Calculated properties

Compound, Space group, Case, Method, Remark, Result, experiment
InGaAsP, P-4m2, -0.75% uniaxial strain along [001], HISS, -, "calculated smallest direct gap 1.698 eV; energy relative to the unstrained cell 0.352 meV/atom; uniaxial stress, positive in tension -0.630 GPa", -
trigonal Sr₃Ti₂SnO₉, P3̄m1, [112̄0] axis strained uniaxially by -3.6%, HSE, -, calculated smallest direct gap 4.308 eV, -
rhombohedral Mg₅SSeTe₃, R3m, [0001] axis strained uniaxially by +1.6%, MVS, -, calculated smallest direct gap 2.797 eV, -
monoclinic In₃GaSeS₃, Pm, "-3% (001) biaxial strain, out-of-plane dimension fixed", r²SCAN, -, calculated smallest direct gap 2.052 eV, -
trigonal HgZnSe₂, P3m1, -, LC-ωPBE, -, calculated smallest direct gap 5.150 eV, -
rhombohedral Pb₂SeTe, R3̄m, -, HSEsol, -, calculated smallest direct gap 0.797 eV, "PbSe0.5Te0.5 (alloy, Fm-3m): band gap = 0.3 eV (300 K, optical gap)"
BaPb2SnTe4, P4/mmm, -, DD-RSH-CAM, -, calculated smallest direct gap 0.970 eV, -
NaCl-type MgSe, -, [001] axis strained uniaxially by +1.2%, DD-r²SCANH, -, calculated smallest direct gap 4.136 eV, "unstrained MgSe (zincblende, F-43m): band gap = 4.0 eV"
trigonal In₂GaAlP₄, P3m1, -, DD-r²SCANH, -, calculated smallest direct gap 1.720 eV, -
rhombohedral ZrSn₃S₆Se₂, R3̄m, at the lattice parameters of TiSn₃S₆Se₂, HSE, -, calculated smallest direct gap 1.235 eV, -
tetragonal SnGe₃, I4̄2d, -, HSE, doubtful, calculated smallest direct gap 0.208 eV, -
Mg2HgZn3Te6, P3m1, -, N12-SX, -, calculated smallest direct gap 1.372 eV, -
Mg2Zn3Se5, R3m, -, r²SCAN, -, calculated smallest direct gap 2.155 eV, -
tetragonal AgY₂AsTe₂, I4̄m2, -, HSE, -, calculated smallest direct gap 1.980 eV; hole mass (harmonic mean over directions) 0.685 m_e, -
tetragonal NaClF, I4/mmm, -, TASK, -, calculated smallest direct gap 3.201 eV, -
cubic Ag₃PSe₄, P4̄3m, -, HSE, doubtful, calculated smallest direct gap 1.350 eV, -
cubic Cs₂RbRhCl₆, Fm3̄m, -, HSE, -, calculated smallest direct gap 3.540 eV, -
tetragonal K₂InGaS₄, I4̄, -, r²SCAN, -, calculated smallest direct gap 2.736 eV, -
tetragonal VPO₅, P4/nmm, -, evGW0@r²SCAN, -, calculated smallest direct gap 4.510 eV, -
tetragonal Cs₂NaAuO, P4/mmm, -, HSE, -, calculated smallest direct gap 1.706 eV, -
trigonal KRhS₂, P3̄m1, -, HSE, -, calculated smallest direct gap 2.511 eV, -
orthorhombic ZrGeO₄, Cmmm, +0.75% (001) biaxial strain, HSE, -, "calculated smallest direct gap 3.102 eV; energy relative to the unstrained cell 1.380 meV/atom; mean in-plane stress, positive in tension 2.858 GPa", -
tetragonal YHf₂NbO₈, I4̄, -, HSE, -, calculated smallest direct gap 5.128 eV, -
tetragonal SrCaS₆, P4̄, -, DFT-LDA, -, calculated smallest direct gap 1.369 eV, -
tetragonal MgAl₂Se₄, I4̄2m, "+3% (001) biaxial strain, out-of-plane dimension fixed", HSE, -, "calculated smallest direct gap 2.892 eV; energy relative to the unstrained cell 13.92 meV/atom; mean in-plane stress, positive in tension 2.740 GPa", -
rhombohedral In₃GaP₃Sb, R3m, -, HSE, -, calculated smallest direct gap 0.722 eV; hole mass (harmonic mean over directions) 0.155 m_e, -
monoclinic Cs₃RbAu₂Bi₂, Pm, -, revM11, -, calculated smallest direct gap 4.774 eV, -
monoclinic AuS, C2/m, -2.25% (100) biaxial strain, DFT-LDA, doubtful, calculated smallest direct gap 1.421 eV, -
Ba2CdO3, P-3m1, -, DD-RSH-CAM, -, calculated smallest direct gap 4.528 eV, -
tetragonal CdZnSn₂As₄, I4̄, pressurized to 4.5 GPa, r²SCAN0, -, calculated smallest direct gap 1.689 eV, -
Al2ZrO5, Cmcm, -0.5% biaxial strain in the (001) plane, evGW0@r²SCAN, -, calculated smallest direct gap 7.522 eV, -
tetragonal KNaMg₂As₂, P4mm, -, GGA-PBEsol, -, calculated smallest direct gap 0.962 eV, -